First-principles data

r²SCAN with independent particles and HSE06's gap, where absorption reaches 1 per μm gives lanthanum oxytelluride (I4/mmm) (r2SCAN-optimized structure) (remark: by direct transitions alone, 0.28 eV above the indirect gap) a calculated optical bandgap of 3.06 eV.
G0W0 and the Wannier-Mott model, for the lowest exciton, which may be dark or indirect predicts that SnGa₄S₇ (Pc) (r2SCAN-optimized structure) (remark: estimated for the indirect exciton, with the direct one at 3.80 eV, and with the binding by the Wannier–Mott model) has a calculated optical bandgap of 3.60 eV. When SnGa4S7 (Pc) is measured, the band gap is 3.1 eV.
r²SCAN+rVV10 with independent particles and HSE06's gap, where absorption reaches 1 per μm predicts that Ba2GaSe4 (P21/c) (on the r2SCAN+rVV10 structure) has a calculated optical bandgap of 1.96 eV. In the lab, it shows a band gap of 1.63 eV (UV/vis/NIR diffuse reflectance).
r²SCAN+rVV10 with independent particles and HSE06's gap, where absorption reaches 1 per μm gives KPb2Cl5 (P21/c) (on the r2SCAN+rVV10 structure) (remark: it relaxed far from the starting structure; by direct transitions alone, 0.17 eV above the indirect gap) a calculated optical bandgap of 4.76 eV. Experimentally, it has a band gap of 4.79 eV (monoclinic).